DFT results

Crystal; Space group; Functional; Remark; Result; experiment
BiGaSbO6; P-31c; r²SCAN; -; "ωp 2.65 eV; vF,rms 3.76 ×10⁵ m/s; ρλ 27.9 ×10⁻¹⁶ Ω m²; ωp,min 2.40 eV; maximum plasma energy ħω_p 3.10 eV; product of bulk resistivity and mean free path (ρ0λ) along the optimal axis 21.5 ×10⁻¹⁶ Ω m²"; -
Cu2CrS4; I-42m; r²SCAN with spin–orbit coupling; -; bandgap (r2SCAN, SOC included) 0.39 eV; -
CsLa2CuSeS3; Cmcm; r²SCAN+rVV10; -; "energy above hull (E_hull) 6 meV atom⁻¹; cohesive energy Ec 5.09 eV/atom; mass per unit volume 4.89 g cm⁻³"; -
Lu2Ta2O7; Fd-3m; r²SCAN; metallic, and in good metals electrons carry most of the heat; "B/G 2.35; longitudinal sound velocity vL 5.74 km/s; transverse sound velocity 2.99 km/s; mean sound velocity vm 3.35 km/s; Debye characteristic temperature 437 K; amorphous limit of the lattice thermal conductivity 1.3 W m⁻¹ K⁻¹"; -
CsTlFe2Cl8; C2/m; r²SCAN+U+rVV10 shifted to the HSE06 gap; -; "refractive index extrapolated to infinite wavelength 1.78; ε_inf 3.18; real part of the complex refractive index at 589 nm 1.85; birefringence Δn at long wavelengths 0.050; 589 nm birefringence 0.060; Abbe number Vd 14"; -
La3Fe2Ga3; C2/m; r²SCAN; -; "μ_0M_s 0.22 T; spin polarisation at the Fermi level -9 %"; -
Ho2Pd2Pb; P4/mbm; r²SCAN; -; volume 21.9 Å³/atom; volume 21.76 Å³/atom (diffraction)
Ra2Cu2NpS5; C2/m; r²SCAN; -; ΔEf -1.68 eV/atom; -
Ti8S3; C2/m; r²SCAN; -; "average volume of titanium atoms by Bader partitioning 13.7 Å3; average volume of sulfur atoms by Bader partitioning 19.1 Å3"; -
Cu2MgSiS4; I-42m; r²SCAN; -; "shear modulus 32.3 GPa; Young's modulus (Y) 85.6 GPa; transverse contraction ratio 0.32; mass per unit volume 3.44 g cm⁻³; bulk modulus 81.1 GPa; universal elastic anisotropy (AU) 0.75"; Cu2MgSiS4 (orthorhombic, Pmn21): density 3.392 g/cm³ (from X-ray cell)
DyAgGe; P-62m; r²SCAN; -; "CIELAB lightness 74; CIE a* 0.00; CIELAB b* (+ yellow, − blue) -1; CIELAB chroma C* 1"; -
Na2PbO2; Pbcn; r²SCAN; -; "computed smallest direct gap 2.85 eV; computed band gap in the presence of spin-orbit coupling 2.82 eV"; -
LaRhIrGe2; I-4m2; r²SCAN; -; "shear modulus 79.5 GPa; Young's modulus (Y) 199 GPa; transverse contraction ratio 0.25; mass per unit volume 10.3 g cm⁻³; bulk modulus 131 GPa; universal elastic anisotropy (AU) 0.29"; -
V2GaC; R3m; r²SCAN; -; "C_abs/V of a small sphere in water (400–700 nm) 11 μm²/μm³; C_abs/V of a small sphere in water (700–1350 nm) 5.2 μm²/μm³"; -
La3FeSn3; C2/m; r²SCAN; -; "normalized volume derivative of the magnetic moment, (V/M)(dM/dV) 0.12; bulk modulus 60.2 GPa"; -
Ni2RhPt; I-4m2; r²SCAN; -; "Fermi-level DOS including spin-orbit effects 0.92 per eV per atom; E_coh with spin-orbit coupling 4.94 eV/atom"; -
LiAgHgBr4; Imma; r²SCAN+rVV10 shifted to the HSE06 gap; -; "computed onset energy in excess of the band gap Eg 0.28 eV; photon energy hν at the 10 per micron onset of direct absorption 3.02 eV; absorption coefficient at 589 nm from direct transitions 0.19 per μm; ideal solar conversion efficiency of a 0.5 micron thick PV cell without phonon-assisted absorption 16.3 %"; -
Ba2CuGe2Si; Fmmm; r²SCAN; -; "stiffness coefficient c11 123 GPa; stiffness coefficient c12 23.9 GPa; stiffness coefficient c13 26.3 GPa; stiffness coefficient c22 96.5 GPa; stiffness coefficient c23 23.2 GPa; stiffness coefficient c33 124 GPa"; -
BaCrF4; C2/m; r²SCAN+U; -; "number of 5p electrons per barium atom in filled states 5.9; occupied Ba 5p band centre relative to the VBM -11.62 eV; number of 3d electrons per chromium atom in filled states 4.3; occupied Cr 3d band centre relative to the VBM -0.97 eV; number of 2p electrons per fluorine atom in filled states 5.8; occupied F 2p band centre relative to the VBM -4.64 eV"; -
Ba2HoCu3O6; P4/mmm; r²SCAN shifted to the HSE06 gap; -; "no(589 nm) 2.44; index of refraction for c-polarized light (589 nm) 2.00"; -
Dy4RhCd; F-43m; r²SCAN; -; "reflectance dip wavelength 700 nm; reflectivity at the dip wavelength 50 %"; -
BaZn11; I41/amd; r²SCAN; -; "interband contribution to ε2 at 3 eV 14; interband contribution to ε2 at 5 eV 3.3"; -
LiSr2InBr6; R3; HSE06; -; computed electronic band gap 4.01 eV; -
KTiF4; Pnma; HSE06; -; computed smallest direct gap 3.50 eV; -
B2SeS2; I41md; r²SCAN; -; ΔEf -0.34 eV/atom; -
K2NaIrCl6; I4/m; r²SCAN with spin–orbit coupling; -; "energy separation between the VBM and the split-off band 0.60 eV; valence-band spin-splitting energy 0.00 meV; linear spin-splitting coefficient for holes 0.00 eV Å; conduction band spin-splitting energy 0.00 meV; CB spin-splitting coefficient α 0.00 eV Å"; -
Hf3Cu2Zn9; Immm; r²SCAN; -; "C_abs/V of a small sphere in water (400–700 nm) 19 μm²/μm³; C_abs/V of a small sphere in water (700–1350 nm) 5.3 μm²/μm³"; -
Fe14ZnAl; P4/mmm; r²SCAN; -; magnetic moment 2.25 μB/atom; -
La6Sb2AsTe3; C2/m; r²SCAN+rVV10; -; "shortest La–As bond length 3.05 Å; shortest La–Sb bond length 3.19 Å; shortest La–Te bond length 3.24 Å"; -
Ni5ZnGa2; Cmmm; r²SCAN; -; density of states at the Fermi level 0.27 per eV per atom; -
Sr2CdIrO6; C2/m; r²SCAN; -; "shortest Ir–O bond length 1.93 Å; shortest Cd–O bond length 2.24 Å; shortest Sr–O bond length 2.49 Å"; -
LaY2ScS4; P2/m; r²SCAN; -; "stiffness coefficient c11 149 GPa; stiffness coefficient c12 51.9 GPa; stiffness coefficient c13 81.3 GPa; stiffness coefficient c22 150 GPa; stiffness coefficient c23 79.9 GPa; stiffness coefficient c33 125 GPa"; -